{"compound": "Cu6TeSe5", "space_group": "P3m1", "system": "-2% biaxial strain in the (0001) plane", "method": "GGA-PBE", "volume [Å³/atom]": 21}
{"compound": "ordered Ge0.5Si0.5O2", "space_group": "P2_1/c", "system": "-1.2% isotropic strain within the (010) plane", "method": "GGA-PBE", "volume [Å³/atom]": 9}
{"compound": "MoSn3S8", "space_group": "R-3m", "method": "GGA-PBEsol", "volume [Å³/atom]": 23}
{"compound": "rock salt ZnO", "space_group": "Fm-3m", "method": "PBEsol+D3", "volume [Å³/atom]": 9, "lab value": "ZnO (P63mc): volume 11.90 Å³/atom (293 K, diffraction)"}
{"compound": "NiW", "space_group": "Pmm2", "system": "-1.5% isotropic strain within the (001) plane", "method": "GGA-PBEsol", "volume [Å³/atom]": 13}
{"compound": "SiO2", "space_group": "C2/c", "system": "+1.6% [001] uniaxial strain", "method": "non-SCC DFTB (tight binding)", "volume [Å³/atom]": 14, "lab value": "unstrained SiO2 (C2/c): volume 17.22 Å³/atom (diffraction)"}
{"compound": "KBe2BO3F2", "space_group": "R32", "system": "at 20 GPa", "method": "r²SCAN", "volume [Å³/atom]": 8, "lab value": "KBe2BO3F2 (R32) at ambient pressure: volume 11.78 Å³/atom (diffraction)"}
{"compound": "ordered Sn1.5Ge0.5C", "space_group": "I-4m2", "system": "-1% [110] uniaxial strain", "method": "GGA-PBEsol", "volume [Å³/atom]": 19}
{"compound": "B2 NiMn", "system": "-3% [111] uniaxial strain", "method": "GGA-PBEsol", "volume [Å³/atom]": 12, "lab value": "unstrained NiMn (Pm-3m): volume 13.23 Å³/atom (diffraction)"}
{"compound": "Rh5Ga2As", "space_group": "Pbam", "system": "+1.5% isotropic strain within the (100) plane", "method": "GGA-PBEsol", "volume [Å³/atom]": 14}
{"compound": "NiCoB2", "space_group": "P21/m", "method": "MACE-MPA-0 (machine-learned potential)", "volume [Å³/atom]": 8}
{"compound": "MgSnO3", "space_group": "R3c", "system": "-2% [0001] uniaxial strain", "method": "GGA-PBE", "volume [Å³/atom]": 12}
{"compound": "CuSnF6", "space_group": "R-3", "method": "GGA-PBEsol", "volume [Å³/atom]": 13, "lab value": "volume 13.12 Å³/atom (diffraction)"}
{"compound": "BaSrBi", "space_group": "Imm2", "method": "GGA-PBE", "volume [Å³/atom]": 43}
{"compound": "Chevrel-phase Mo6InSe8", "space_group": "R-3", "method": "PET-OMat-S (machine-learned potential)", "volume [Å³/atom]": 21}
{"compound": "Sb2Se3", "space_group": "Pnma", "system": "-0.75% isotropic strain within the (100) plane", "method": "PET-OMat-S+D3(BJ) (machine-learned potential)", "volume [Å³/atom]": 26, "lab value": "unstrained Sb2Se3 (Pnma): volume 27.09 Å³/atom (diffraction)"}
{"compound": "Sc2InAl2N5", "space_group": "C2/c", "method": "r²SCAN", "volume [Å³/atom]": 11}
{"compound": "ordered Mg0.4Zn0.6O", "space_group": "R-3m", "system": "-1% [11-20] uniaxial strain", "method": "rigid-ion Morse (force field)", "volume [Å³/atom]": 9}
{"compound": "In2GaSb3", "space_group": "Imm2", "method": "GGA-PBE", "volume [Å³/atom]": 35}
{"compound": "Al2CH2", "space_group": "I-4m2", "method": "GGA-PBEsol", "volume [Å³/atom]": 13}
{"compound": "YSc4N5", "space_group": "R-3m", "system": "+1.6% isotropic strain within the (10-10) plane", "method": "GGA-PBEsol", "volume [Å³/atom]": 12}
{"compound": "CaCu5-type LaCo5", "method": "CHGNet 0.3.0 (machine-learned potential)", "volume [Å³/atom]": 15, "lab value": "volume 14.96 Å³/atom (diffraction)"}
{"compound": "MnFeNi2", "space_group": "Pmmm", "system": "+0.75% isotropic strain within the (010) plane", "method": "MEAM (force field)", "volume [Å³/atom]": 12}
{"compound": "B19′ NiTi", "system": "-3% isotropic strain within the (010) plane", "method": "GGA-PBE", "volume [Å³/atom]": 13, "lab value": "unstrained NiTi (P21/m): volume 13.70 Å³/atom (diffraction)"}
{"compound": "AgHF2", "space_group": "R-3m", "system": "at 12 GPa", "method": "GGA-PBEsol", "volume [Å³/atom]": 10}
{"compound": "InAl5", "space_group": "C2/m", "system": "+1.5% [001] uniaxial strain", "method": "SevenNet-l3i5 (machine-learned potential)", "volume [Å³/atom]": 19}
{"compound": "CoCuGe2", "space_group": "Pmn2_1", "system": "-0.5% isotropic strain within the (100) plane", "method": "SevenNet-0 (machine-learned potential)", "volume [Å³/atom]": 14}
{"compound": "cubic SrRuO3", "system": "at 2.5 GPa", "method": "GGA-PBEsol", "volume [Å³/atom]": 12, "lab value": "SrRuO3 (Pnma) at ambient pressure: volume 12.08 Å³/atom (diffraction)"}
{"compound": "SrFeSnBi", "space_group": "I4/mmm", "method": "GGA-PBEsol", "volume [Å³/atom]": 26}
{"compound": "V2ReRu", "space_group": "Fm-3m", "method": "vdW-DF-C09", "volume [Å³/atom]": 13}
{"compound": "ordered Ga0.75Al0.25N", "space_group": "P3m1", "system": "-0.5% isotropic strain within the (10-10) plane", "method": "GGA-PBEsol", "volume [Å³/atom]": 11}
{"compound": "δ-WN", "method": "CHGNet 0.3.0 (machine-learned potential)", "volume [Å³/atom]": 10, "lab value": "volume 10.23 Å³/atom (diffraction)"}